First-principles data

wurtzite CdTe (P63mc), +1% uniaxial strain along [0001]; SCAN; cell volume per atom: 35 Å³/atom [experiment: unstrained CdTe (F-43m): volume = 34.01 Å³/atom (diffraction)]